Crystal; Symmetry; System; Functional; Remark; Result; lab value
B2 W0.5Mo0.5; Pm-3m; biaxially strained by -0.75% in the (001) plane; r²SCAN; -; mean atomic volume 15.6 Å³ per atom; -
Mg5Zn2O7; R-3m; +1.5% [11-20] uniaxial strain; SevenNet-l3i5 (machine-learned potential); -; "strain energy E_s 1.484 meV atom⁻¹; uniaxial stress σ (positive in tension) 3.209 GPa"; -
Mg2MoAs2F; P-6m2; -; r²SCAN; -; near-Fermi-level density of states (DOS, window half-width ≈ 0.2 eV) 0.283 states/eV per atom; -
calcite-type lutetium borate; -; -; r²SCAN; -; hole effective mass (harmonic mean over directions) 1.329 m_e; -
LaNiLi; P-62m; under uniaxial strain of -3.6% in the [0001] direction, other dimensions fixed; PBE; -; theoretical energy gap 0.00 eV; -
ordered Hf0.5Zr0.5Sn0.5Si0.5O4; Pmmm; -; MACE-MPA-0 (machine-learned potential); -; B_0 208 GPa; -
VReS4; P-6m2; external pressure of 2 GPa; r2SCAN+rVV10; -; near-Fermi-level density of states (DOS, window half-width ≈ 0.2 eV) 0.895 states/eV per atom; -
Na2ZrWS4; P-6m2; biaxially strained by +0.5% in the (11-20) plane; PET-OMAD-S (machine-learned potential); -; "strain energy E_s 0.305 meV atom⁻¹; mean biaxial stress (tension positive) 0.561 GPa"; -
GaB3P4; P-43m; -; PBE+D3(BJ); -; lowest optical-branch frequency at the BZ center (negative for an imaginary mode) 173.5 1/cm; -
Cd2AsBr; R3m; -; SevenNet-l3i5+D3(BJ) (machine-learned potential); doubtful: the cell is unstable against strain in DFT; "C44 2.94 GPa; Poisson's ratio (Hill) 0.399; polycrystalline P-wave velocity 2.762 km/s; transverse acoustic velocity v_T in polycrystalline form 1.133 km/s; Debye temperature from elastic constants 122.0 K"; -
BiSbSeTe2; -; 2D sheet; PBE0@PBE; -; theoretical energy gap 1.69 eV; -
ordered Sn0.2Si0.8C; I-4m2; -; PBE; -; lowest optical-branch frequency at the BZ center (negative for an imaginary mode) 139.4 1/cm; -
NaBiO2; P4mm; -; PBEsol; -; effective mass of electrons 0.34 m_e; -
A15 Nb3Ga; Pm-3n; -; PBE; -; near-Fermi-level density of states (DOS, window half-width ≈ 0.2 eV) 1.487 states/eV per atom; -
MoReSSe3; P3m1; external pressure of 2 GPa; LDA; -; near-Fermi-level density of states (DOS, window half-width ≈ 0.2 eV) 0.518 states/eV per atom; -
beta-H2CdO2; -; -; PBE+D3(BJ); -; mean atomic volume 10.0 Å³ per atom; H2CdO2 (Cm): volume 9.85 Å³/atom (diffraction)
AlBN2; P3m1; biaxially strained by -3.6% in the (0001) plane; LDA; -; mean atomic volume 7.5 Å³ per atom; -
MgAgCu; Imma; -; r²SCAN; doubtful: it includes the strain energy of another functional's geometry; heat of formation -0.06 eV atom⁻¹; -
MgSnO3; R3c; -2% uniaxial strain along [0001]; rigid-ion Morse (force field); -; mean atomic volume 11.1 Å³ per atom; -
silica; P6_322; external pressure of 2 GPa; MACE-MPA-0 (machine-learned potential); -; mean atomic volume 15.5 Å³ per atom; SiO2 (P3221) at ambient pressure: volume 12.57 Å³/atom (diffraction)
potassium ozonide; I4/mcm; -; PBE; -; "cell length a 8.836 angstrom; c-axis lattice parameter 7.161 angstrom; volumetric mass density 2.070 g/cc; ⟨d_NN⟩ 1.755 angstrom"; a = 8.636, c = 7.141 Å (253 K, diffraction)
magnesium germanium nitride; P3m1; biaxially strained by -1% in the (0001) plane; PBE; -; "strain energy E_s 2.529 meV atom⁻¹; mean biaxial stress (tension positive) -3.118 GPa"; -
InGa3As3Sb; Amm2; +3% shear strain between [010] and [100]; PBEsol; without LO-TO splitting; highest Γ-point phonon frequency 253 1/cm; -
4H-copper; P6_3/mmc; -; PBEsol; -; "near-Fermi-level density of states (DOS, window half-width ≈ 0.2 eV) 0.311 states/eV per atom; mean Fermi velocity ⟨v_F⟩ 10.30 10⁵ m/s"; -
ordered InP0.25As0.75; Pmm2; biaxially strained by +3.6% in the (001) plane; PBE; -; lowest optical-branch frequency at the BZ center (negative for an imaginary mode) 52.21 1/cm; -
ordered Hf0.5Ti0.5Si2; Amm2; -; PBE; -; near-Fermi-level density of states (DOS, window half-width ≈ 0.2 eV) 0.231 states/eV per atom; -
Li2CdSiSe4; I-4; -; PBE+D3(BJ); doubtful; hole effective mass (harmonic mean over directions) 1.183 m_e; -
Mg7La; P4/mmm; biaxially strained by +2% in the (001) plane; PBE+SOC; -; density of states at the Fermi energy 0.565 states/eV per atom; -
NbAlN2; P-3m1; +2.4% biaxial strain in (0001), no Poisson relaxation; MACE-MPA-0 (machine-learned potential); without LO-TO splitting; highest Γ-point phonon frequency 610 1/cm; -
TbNiSb; F-43m; at the lattice parameters of ScNiSb; PBE; -; maximum spin magnetic moment on a single atom 5.808 μ_B; -
Cu2GaAlS4; I-4; +0.75% biaxial strain in the (001) plane; vdW-DF2; -; theoretical smallest direct gap 0.828 eV; -
Fe4Ta2O9; P1; -; PBE+U; -; mean atomic volume 11.7 Å³ per atom; -